Computed values

compound & space group & case & method & remark & result & experiment \\
\hline
alpha-elemental tin & Fd$\bar{3}$m & - & PW91 & - & DOS near E$_{F}$ (about ±0.2 eV) 0.082 states/eV per atom; G$_{H}$ 20.61 GPa; Young's modulus (Voigt–Reuss–Hill average) 52.11 GPa; c$_{11}$ 56.16 GPa; c$_{12}$ 27.16 GPa; c$_{44}$ 26.08 GPa & C11 69 GPa (gray tin, 300 K), C12 29 GPa (diamond), C44 32 GPa (inelastic neutron scattering data); Sn (I41/amd): shear modulus 18.4 GPa (cast); Sn (β, I41/amd): Young's modulus 49.9 GPa (293 K) \\
Ca$_{2}$AuGaO$_{4}$ & P4/mmm & - & r²SCAN+rVV10 & - & DOS near E$_{F}$ (about ±0.2 eV) 0.143 states/eV per atom & - \\
Ti$_{2}$V$_{2}$Si$_{3}$Pd & Pmmm & fixed Ti$_{2}$V$_{2}$Si$_{3}$Ge cell & DFT (r2SCAN) & - & DOS near E$_{F}$ (about ±0.2 eV) 0.631 states/eV per atom & - \\
FeNiB$_{2}$ & Amm2 & - & DFT (r2SCAN) & - & DOS near E$_{F}$ (about ±0.2 eV) 0.264 states/eV per atom; Fermi velocity averaged over the Fermi surface 4.656 10⁵ m/s; spin polarisation in the vicinity of the Fermi level 17.84 %; maximum local spin moment 1.526 Bohr magnetons & - \\
CoPtCu & P3m1 & - & DFT-PBEsol & - & DOS near E$_{F}$ (about ±0.2 eV) 0.927 states/eV per atom; Fermi velocity averaged over the Fermi surface 3.686 10⁵ m/s; spin polarisation in the vicinity of the Fermi level -62.69 %; maximum local spin moment 1.730 Bohr magnetons & - \\
SnSeTe & P63mc & on the lattice of MoSeTe & LAK & doubtful & DOS near E$_{F}$ (about ±0.2 eV) 0.527 states/eV per atom & - \\
MnFeNi6 & P4/mmm & +1% biaxial strain in the (100) plane & DFT (LDA) & - & DOS near E$_{F}$ (about ±0.2 eV) 0.716 states/eV per atom; spin polarisation in the vicinity of the Fermi level -40.45 %; maximum local spin moment 3.443 Bohr magnetons & - \\
Si2GeSn & Pmm2 & - & revPBE & - & DOS near E$_{F}$ (about ±0.2 eV) 0.104 states/eV per atom & - \\
Al3Ir & P63/mmc & - & DFT-PBE & - & DOS near E$_{F}$ (about ±0.2 eV) 0.293 states/eV per atom & - \\
YIr$_{5}$ & P6/mmm & - & WC & - & DOS near E$_{F}$ (about ±0.2 eV) 1.269 states/eV per atom & - \\
Ce3Ga & Pm-3m & - & DFT-PBEsol & - & DOS near E$_{F}$ (about ±0.2 eV) 3.193 states/eV per atom; Fermi velocity averaged over the Fermi surface 1.361 10⁵ m/s & - \\
TaW$_{4}$CN$_{4}$ & P$\bar{6}$m2 & - & DFT (r2SCAN) & - & DOS near E$_{F}$ (about ±0.2 eV) 0.367 states/eV per atom & - \\
HfTaS2Te2 & - & sheet & DFT-PBE & - & DOS near E$_{F}$ (about ±0.2 eV) 0.504 states/eV per atom & - \\
Co$_{7}$Ni & Pmm2 & (001)-plane biaxial strain: +0.75% & WC & - & DOS near E$_{F}$ (about ±0.2 eV) 0.865 states/eV per atom; spin polarisation in the vicinity of the Fermi level -62.06 %; maximum local spin moment 1.680 Bohr magnetons & - \\
Sn$_{2}$PbSi$_{2}$ & R3m & fixed Sn$_{2}$GeSi$_{2}$ cell & PW91 & - & DOS near E$_{F}$ (about ±0.2 eV) 0.110 states/eV per atom & - \\
B2 cobalt monoaluminide & Pm$\bar{3}$m & - & DFT (LDA) & - & DOS near E$_{F}$ (about ±0.2 eV) 0.447 states/eV per atom & - \\
LiCdB$_{2}$ & P$\bar{6}$m2 & pressurized to 6 GPa & DFT-PBE & - & DOS near E$_{F}$ (about ±0.2 eV) 0.204 states/eV per atom; Fermi velocity averaged over the Fermi surface 9.184 10⁵ m/s & - \\
MgW & Cmmm & - & SCAN & - & DOS near E$_{F}$ (about ±0.2 eV) 0.520 states/eV per atom; Fermi velocity averaged over the Fermi surface 5.353 10⁵ m/s & - \\
TiNbB$_{4}$ & P6/mmm & - & LAK & - & DOS near E$_{F}$ (about ±0.2 eV) 0.246 states/eV per atom & - \\
CoRhAl$_{6}$ & P$\bar{6}$m2 & - & DFT-PBE & - & DOS near E$_{F}$ (about ±0.2 eV) 0.209 states/eV per atom & - \\
NbTi$_{3}$Si$_{4}$ & Pmmm & - & DFT-PBEsol & - & DOS near E$_{F}$ (about ±0.2 eV) 0.552 states/eV per atom & - \\
GaVS4 & Cmmm & at 12 GPa & DFT-PBE & - & DOS near E$_{F}$ (about ±0.2 eV) 0.375 states/eV per atom & - \\
Sn2PbSi5 & Cmm2 & +2% biaxial strain in the (001) plane, other dimensions held & DFT (LDA) & - & DOS near E$_{F}$ (about ±0.2 eV) 0.055 states/eV per atom & - \\
Zr$_{2}$TiN$_{3}$ & Immm & - & optB88-vdW & - & DOS near E$_{F}$ (about ±0.2 eV) 0.400 states/eV per atom & - \\
Mn$_{2}$FeNi & P4/mmm & (100)-plane biaxial strain: +1.5% & DFT-PBE & doubtful & DOS near E$_{F}$ (about ±0.2 eV) 1.504 states/eV per atom; Fermi velocity averaged over the Fermi surface 2.484 10⁵ m/s; elastic strain energy 5.239 meV atom⁻¹; mean in-plane normal stress in the tension-positive convention 5.342 GPa & - \\
black arsenic & - & - & PBE+D3(BJ) & - & DOS near E$_{F}$ (about ±0.2 eV) 0.085 states/eV per atom; G$_{H}$ 21.25 GPa; Young's modulus (Voigt–Reuss–Hill average) 53.68 GPa; ν$_{VRH}$ 0.263 & As (R-3m): Young's modulus 39.8 GPa \\
ZnSiN$_{2}$ (zinc silicon nitride) & P$\bar{6}$m2 & - & DFT (r2SCAN) & doubtful & DOS near E$_{F}$ (about ±0.2 eV) 0.078 states/eV per atom & - \\
antifluorite diiridium phosphide & - & - & DFT (r2SCAN) & - & DOS near E$_{F}$ (about ±0.2 eV) 0.270 states/eV per atom; Fermi velocity averaged over the Fermi surface 10.94 10⁵ m/s; G$_{H}$ 103.9 GPa; Young's modulus (Voigt–Reuss–Hill average) 279.7 GPa; c$_{11}$ 637.3 GPa; c$_{12}$ 136.1 GPa & - \\
Co (cobalt metal) & Fm$\bar{3}$m & - & DFT-PBE & - & DOS near E$_{F}$ (about ±0.2 eV) 1.191 states/eV per atom; Fermi velocity averaged over the Fermi surface 3.683 10⁵ m/s; spin polarisation in the vicinity of the Fermi level -74.41 %; G$_{H}$ 98.90 GPa; Young's modulus (Voigt–Reuss–Hill average) 255.3 GPa; c$_{11}$ 282.9 GPa & Young's modulus 199.7 GPa (β (fcc), 298 K), C11 225 GPa (298 K); Co (P63/mmc): shear modulus 77.5 GPa (0 K) \\
TaNb$_{2}$C$_{3}$ & Immm & (001)-plane biaxial strain: -2% & DFT-PBE & - & DOS near E$_{F}$ (about ±0.2 eV) 0.317 states/eV per atom & - \\
NaSb & P4/mmm & - & DFT-PBEsol & doubtful & DOS near E$_{F}$ (about ±0.2 eV) 0.336 states/eV per atom & - \\
As2SbTe2S & P-3m1 & - & DFT-PBE & - & DOS near E$_{F}$ (about ±0.2 eV) 0.496 states/eV per atom & - \\